Simulation summary

With r2SCAN+SOC, we obtain for the (110) VRh₃Ga₂ surface (P4/mmm, #123) (8.0 Å slab) a work function of 4.74 eV.

Calculations on MgZr2Pt (P4mm) with PBEsol yield a volume of 19.6 Å³/atom.

With r2SCAN, we obtain for the (110) B2 NpAs surface (14.6 Å slab) a net magnetic moment of 1.98 μB/atom.

Calculations on RhCoAl₂ (Fm3̄m, #225) with HSE06 yield a density of states within about 0.2 eV of the Fermi level of 0.199 states/eV per atom and a mean Fermi velocity of 5.622 10⁵ m/s.

Calculations on a 2D slab of CdAt₂ (R3̄m, #166) (4 ML) with TASK (remark: doubtful) yield a mean electron effective mass of 0.46 m_e.

Calculations on the (112̄0) SrCa₂N₂ surface (P3̄m1, #164) (11.8 Å slab) with PBEsol+D3 yield an electron affinity of 1.03 eV.

Calculations on Ta₃Mo₄ (I4/mmm, #139) with PBEsol (remark: without LO-TO splitting) yield a highest zone-center phonon frequency of 274 cm-1.

Calculations on H substituting for O (next to 3 Nb) in B-Nb₂O₅ (C2/c, #15) (1/20 substitution) with r2SCAN-L yield a net spin moment of the cell of 1 μB and a largest spin moment on one atom of 0.559 μB.

With PBEsol, we obtain for the (112̄0) YScAl₂N₄ surface (R3m, #160) (4.7 Å slab) (remark: doubtful: the cell isn't fully relaxed) an electron affinity of 2.65 eV.

With HSE12, we obtain for Tl2Cu2GeTe4 (Fmm2) (remark: doubtful) a calculated widest gap near the Fermi level of 0.848 eV and a calculated gap between filled and empty levels of 0.848 eV.

Calculations on neutral Cu on the Se site in SrScCuSeTe₂ (Cmcm, #63) (supercell size: 36 atoms) with HSE06 yield a calculated widest gap near the Fermi level of 1.142 eV and a calculated gap between filled and empty levels of 0.000 eV.

Calculations on Li₂TlAsSe₄ (I4̄2m, #121) with MS-PBEl yield a volume of 26.7 Å³/atom.

Calculations on Si substituting for Al (site 2 of 2) in InGaAlSb₃ (P3m1, #156) (doped with 12.5% silicon) with SG4 yield a calculated gap between filled and empty levels of 0.000 eV.

Calculations on LiMgFeO3 (C2) with PBEsol+SOC yield a largest spin moment on one atom of 3.809 μB and a largest orbital moment on one atom, in size of 0.025 μB.

With PET-OMat-S (machine-learned potential), we obtain for Sc₆GaN₇ (I4/mmm, #139) a formation energy of -1.67 eV/atom.

With rev-vdW-DF2, we obtain for MnS2 (P63mc) a volume of 17.4 Å³/atom. In experiments on MnS2 (Pa-3), the volume is 18.76 Å³/atom (diffraction).

Calculations on the (100) IrAu₂Zn₅ surface (I4/mmm, #139) (8.0 Å slab) with r2SCAN yield a calculated band gap of 0.00 eV.

Calculations on the (110) surface of Ti4Co5Ag (P4/mmm) (4.2 Å film) with r2SCAN yield a mean distance to the nearest neighbour of 2.313 Å, a distance between the film's outermost nuclei of 2.552 Å and a shortest distance between two atoms of 2.198 Å.

Calculations on MgInSiN3 (Cc) with mTASK yield a hole mass (harmonic mean over directions) of 0.984 m_e.

Calculations on the (112̄0) KTe surface (P6₃/mmc, #194) (13.9 Å slab) with HSE06 yield a surface energy of 0.23 J/m2.

With HSE06, we obtain for the (001) KInS surface (Cmcm, #63) (6.0 Å slab) a calculated smallest direct gap of 2.202 eV.

With r2SCAN+rVV10, we obtain for Fe₅Pd (P2/m, #10) a density of states within about 0.4 eV of the Fermi level of 0.603 states/eV per atom, a spin polarisation near the Fermi level of -59.00 % and a largest spin moment on one atom of 3.134 μB.

Calculations on a neutral Li interstitial in Sr₂ScSbO₆ (C2/m, #12) (30-atom supercell, elemental reference states) with PBEsol yield a formation energy of 2.02 eV.

With MACE-MPA-0 (machine-learned potential), we obtain for InB₃N₄ (P3m1, #156) (remark: doubtful: it relaxed to a cell whose proportions differ from the given one's by over 8%) a shear modulus (Hill average) of 115.2 GPa, a Young's modulus (Hill average) of 293.8 GPa, an elastic constant C11 of 488.8 GPa, an elastic constant C12 of 109.6 GPa, an elastic constant C13 of 131.7 GPa and an elastic constant C33 of 283.6 GPa.